First-principles data

ScBiTe3 [R3m] was studied in r2SCAN+D3(BJ), where its calculated bandgap energy equals 0.5 eV. Sn2InY2 [P4/mbm] was studied in GGA-PBEsol, where its calculated bandgap energy equals 0.0 eV. Within LDA, CoCuK2H6 [P-3m1] is found to have a calculated bandgap energy of 1.3 eV. Within HSE12s, the (11-20) surface of Hf2ZrSiC4 [P3m1] (7.0 Å film) is found to have a calculated bandgap energy of 1.5 eV. The (11-20) face of Cu4Ag2Pt [R3m] (d_slab = 5.4 Å) was studied in r²SCAN, where its calculated bandgap energy equals 0.0 eV. Within HISS, the (110) surface of Ti2FePtSb2 [I-42d] (4.3 Å film) is found to have a calculated bandgap energy of 1.1 eV. SrCsSbBr6 [P312] was studied in LDA, where its calculated bandgap energy equals 3.1 eV. The (100) face of Zn2BeTe3 [Imm2] (d_slab = 8.4 Å) was studied in MS0, where its calculated bandgap energy equals 2.4 eV. Within PBEsol+DMFT, Al6Zn2Fe [P-62m] is found to have a calculated bandgap energy of 0.0 eV. The (010) face of InAg2Au6 [C2/m] (d_slab = 8.3 Å) was studied in HSE12s, where its calculated bandgap energy equals 0.0 eV. The (010) surface of InTiF5 [Imm2] (4.5 Å film) was studied in HSE, where its calculated bandgap energy equals 3.5 eV. Within PBE0, Sn3P2Se6 [P-3] is found to have a calculated bandgap energy of 1.1 eV. Within HISS, a (11-20) film of TiSe (about 8 Å thick, with S for the outermost Se) is found to have a calculated bandgap energy of 0.0 eV. The (001) face of BiScO3 [P2_1/c] (d_slab = 11.3 Å) was studied in HSE, where its calculated bandgap energy equals 4.1 eV. Within GGA-PBEsol, the (10-10) face of Sn3NiPt2La3 [P-62m] (d_slab = 19.7 Å) is found to have a calculated bandgap energy of 0.0 eV. The (10-11) face of Ni3Pt3Ir [R-3] (d_slab = 11.0 Å) was studied in r²SCAN, where its calculated bandgap energy equals 0.0 eV. The (110) face of PdRh2Ru [P4/mmm] (d_slab = 7.6 Å) was studied in HSE, where its calculated bandgap energy equals 0.0 eV. The (110) face of AgAuSb [F-43m] (d_slab = 18.2 Å) was studied in r2SCAN+SOC, where its calculated bandgap energy equals 0.0 eV. Mo4W5Ta [P4/mmm] was studied in HSE, where its calculated bandgap energy equals 0.0 eV. The (001) surface of Ni4Au2Si7 [C2/m] (14.9 Å film) was studied in LDA, where its calculated bandgap energy equals 0.0 eV. The (10-10) surface of Zr2V3Pt [P63/mmc] (8.8 Å film) was studied in r2SCAN+SOC, where its calculated bandgap energy equals 0.0 eV. Within HSE, the (010) face of Mg2C3 [C2/m] (d_slab = 9.3 Å) is found to have a calculated bandgap energy of 2.5 eV. The (001) surface of HfPtPd2 [Cmcm] (9.2 Å film) was studied in r2SCAN+SOC, where its calculated bandgap energy equals 0.0 eV. A nanosheet of Sn2HfS2Se4 [C2/m] (2-layer-thick film) was studied in HSE06+D3, where its calculated bandgap energy equals 1.1 eV. Within mTASK, Zr3SSe5 [Cm] is found to have a calculated bandgap energy of 1.3 eV. Within HSE, CrMo4 [I4/m] is found to have a calculated bandgap energy of 0.0 eV. Within r²SCAN, the (100) surface of SrCd2Ge2 [I4/mmm] (4.5 Å film) is found to have a calculated bandgap energy of 0.0 eV. The (11-20) face of ZnGeN2 [R3m] (d_slab = 4.8 Å) was studied in LDA, where its calculated bandgap energy equals 0.5 eV. Experimentally, bulk ZnGeN2 (beta-NaFeO2-type orthorhombic, Pna21) has a band gap of 3.4 eV (powder, UV-vis diffuse reflectance). Fe2V5Nb [I4/mmm] was studied in r²SCAN, where its calculated bandgap energy equals 0.0 eV. Within HISS, In3ZrHf3 [P6_3/m] is found to have a calculated bandgap energy of 0.0 eV. Within WC, AlAu6La2 [P-3m1] is found to have a calculated bandgap energy of 0.0 eV. Within GGA-PBEsol, La2CoAg [P21/m] is found to have a calculated bandgap energy of 0.0 eV.